DFT results

1. MgCdSe2 (space group P3m1), P3m1 order with 38% unlike pairs: PET-OMat-S (machine-learned potential) ΔHf -0.94 eV atom⁻¹
2. rhombohedral BiFeO3, ε_[1-100] = -2%, uniaxial: PBEsol maximum spin magnetic moment on a single atom 3.600 Bohr magnetons, E_strain 1.763 meV per atom, tension-positive uniaxial stress -2.300 GPa; vs measured: unstrained BiFeO3 (rhombohedrally distorted perovskite, R3c): ordered moment 4.11 μB (single crystal, for Fe)
3. TiNbO4 (space group #65): LDA average DOS within approximately ±0.2 eV of the Fermi level 0.588 states/eV per atom
4. AlBN2 (space group #164), 6 GPa: PBEsol+D3 hole effective mass (harmonic mean over directions) 2.217 m0
5. ordered W0.5Mo0.5S2, nanosheet, at the lattice parameters of WMoSe4: PBEsol valence band maximum below the vacuum level 5.63 eV
6. WSb2 (space group #58): PBEsol atomic volume 22.4 Å^3/atom
7. TaS2, nanosheet, at the lattice parameters of TaSe2: PBE average DOS within approximately ±0.2 eV of the Fermi level 0.627 states/eV per atom
8. Rb4HgP2 (space group R-3m), on the lattice of K4HgP2: PBE0@PBE calculated lowest direct band-gap energy E_dir 2.604 eV
9. Fe5Ni (space group #164): EAM (force field) (remark: without LO-TO splitting) highest Γ-point phonon frequency 270 cm-1
10. monoclinic InSe (space group C2/m): rev-vdW-DF2 atomic volume 26.7 Å^3/atom
11. Hg4TeO7 (space group #216): LDA calculated bandgap energy 0.00 eV
12. ordered Mg0.75Zn0.25O (space group #25): vdW-DF-cx calculated lowest direct band-gap energy E_dir 2.756 eV
13. γ-Y2Si2O7 (space group #14), biaxial ε∥ = -2.25%, (001) plane: PET-OMat-S (machine-learned potential) atomic volume 12.9 Å^3/atom; vs measured: unstrained Y2Si2O7 (C2/m): volume 12.91 Å³/atom (100 K, diffraction)
14. CoNi2Al3 (space group #12): LAK average DOS within approximately ±0.4 eV of the Fermi level 0.598 states/eV per atom
15. WSnS3Se (space group #156), biaxial ε∥ = +1%, (0001) plane: PBE+D3(BJ) unit cell dimension a 3.389 Å, c 12.37 Å, crystallographic density Dx 6.447 g/cm^3, mean nearest-neighbour distance 2.537 Å, minimum distance from W to its nearest neighbors 2.464 Å, d_max from W to its first coordination shell 2.465 Å
16. In6N5P (space group #156), biaxial ε∥ = -0.8%, (0001) plane: GFN1-xTB (tight binding) atomic volume 18.6 Å^3/atom
17. Sn2GeS3 (space group #164): PBEsol atomic volume 22.0 Å^3/atom
18. Fe2RhNi (space group P4/mmm): PET-OMat-S (machine-learned potential) (remark: without LO-TO splitting) highest Γ-point phonon frequency 242 cm-1
19. ordered Ga0.5Al0.5N (space group #156), biaxial ε∥ = +2.4%, (0001) plane: PBEsol strain perpendicular to the (0001) plane -1.281 %
20. In2Al2As3Bi (space group #160): SevenNet-0 (machine-learned potential) ΔHf -0.23 eV atom⁻¹
21. ordered Ni2Ge0.5Si0.5 (space group #31): PBEsol unit cell dimension a 3.732 Å, unit cell dimension b 5.007 Å, c 7.094 Å, crystallographic density Dx 8.405 g/cm^3, mean nearest-neighbour distance 2.323 Å
22. Pb5C4Ge (space group #156), 3 GPa: r2SCAN volume change -3.643 %
23. A15 V3Al, NSP calculation: PBE atomic volume 13.9 Å^3/atom
24. PbReS2Se2 (space group #156): SevenNet-0 (machine-learned potential) (remark: doubtful: it includes the strain energy of another functional's geometry) ΔHf -0.05 eV atom⁻¹